Computed values

Formula  Space group  System  measured  Theory  Remark  Result
ZrTiPt  I4mm  -  -  GGA-PBEsol  without LO-TO splitting  highest Γ-point phonon frequency 280 cm⁻¹
MgZnTh2N4  Pmm2, No. 25  -  -  PET-OMat-S+D3(BJ) (machine-learned potential)  -  Voigt–Reuss–Hill shear modulus 49.96 GPa; Hill-averaged Young's modulus 129.8 GPa; maximum zone-centre vibrational frequency of the computational cell 577.1 cm⁻¹; mixing energy relative to MgThN2 and ZnThN2 in the Pmmn structure -10.73 meV per atom; polycrystalline Poisson's ratio ν (Hill average) 0.299; aggregate compressional wave velocity VP 4.610 km/s
In5AlP4Sb2  P3m1  +1.5% uniaxial strain along [1-100], other dimensions held  -  SevenNet-l3i5 (machine-learned potential)  -  softest optical mode frequency at q = 0 (negative if unstable) 22.43 cm⁻¹
L12 CrPt3  -  -  -  BEEF-vdW  without LO-TO splitting  highest Γ-point phonon frequency 189 cm⁻¹
MgTe  P42/mnm  -  MgTe (P63mc): volume 32.42 Å³/atom (diffraction)  LDA+U+SOC  -  volume per atom 33.7 Å³/atom
LiLaNCl  R3m, No. 160  -  -  HSE06  -  theoretical energy band gap 3.25 eV
Cd2HgSeTe2  Cm, No. 8  -  -  PET-MAD-S 1.6 (machine-learned potential)  -  Voigt–Reuss–Hill shear modulus 12.67 GPa; Hill-averaged Young's modulus 34.44 GPa; polycrystalline Poisson's ratio ν (Hill average) 0.359; aggregate compressional wave velocity VP 3.016 km/s; polycrystalline transverse sound velocity 1.414 km/s; θD from the mean sound velocity 147.5 K
NbWRuC  P-6m2  -  -  SCAN  -  N(E) within ~0.2 eV of EF 0.532 states/eV per atom
ilmenite-type zinc metasilicate  -  uniaxial strain ε = -0.75% along [1-100]  -  MACE-MPA-0 (machine-learned potential)  -  strain energy per atom 0.458 meV per atom; uniaxial stress (tension positive) -2.095 GPa
HgInGaTe4  I-4, No. 82  -  -  GGA-PBEsol  -  K0 29 GPa
MgHfIrGa  F-43m, No. 216  -  -  PET-OMAD-S (machine-learned potential)  -  K0 145 GPa
RbK2OCl  P4/mbm, No. 127  -  -  RS-DDH  -  theoretical energy band gap 3.47 eV